Q: What does PBE give for Li2HgCdO2BrCl in Pmma?
A: The formation energy is -1.19 eV/atom.

Q: What does HSE06 give for TaBO4 in I41/amd?
A: The calculated least direct gap is 5.34 eV.

Task: estimate the PBE result for CaCu5-type SrPt5.
Answer: formation energy -0.54 eV/atom

Task: estimate the r2SCAN+rVV10 result for RbBe2F5 in P31m.
Answer: net magnetic moment 0.00 μB/atom

Task: estimate the r²SCAN result for YU2S2 in R-3m (remark: the magnetic order is undecided).
Answer: net magnetic moment 0.00 μB/atom

Q: What does PBE give for delafossite CuFeO2 in R-3m?
A: The density is 5.42 g/cm³, the energy above competing phases is 43 meV/atom and the cohesive energy is 4.57 eV/atom.
Experimentally, CuFeO2 (R-3m) has a density of 5.52 g/cm³ (delafossite, synthetic).

Task: estimate the r²SCAN result for RbUBe4P4 in P4/mmm.
Answer: net magnetic moment 0.00 μB/atom

Task: estimate the HSE06 result for MnO2 (manganese dioxide) in Pbcn.
Answer: calculated least direct gap 2.50 eV
When MnO2 (P42/mnm) is measured, the band gap is 0.26 eV (powder).

Task: estimate the r²SCAN result for EuCO3 (europium(II) carbonate) in R3m.
Answer: largest atomic moment 6.78 μB, magnetisation 1.29 T and lead of parallel spins over the best other order 3.5 meV per magnetic atom

Task: estimate the r²SCAN result for orthorhombic Li2NiO2.
Answer: density 3.77 g/cm³, energy above competing phases -27 meV/atom and cohesive energy 4.38 eV/atom

Task: estimate the r2SCAN+rVV10 result for RbCaLuSe3 in P3m1.
Answer: volume 28.3 Å³/atom

Q: What does r²SCAN give for CsLiZnO2 in I-4m2?
A: The density is 5.18 g/cm³, the energy above competing phases is -25 meV/atom and the cohesive energy is 3.56 eV/atom.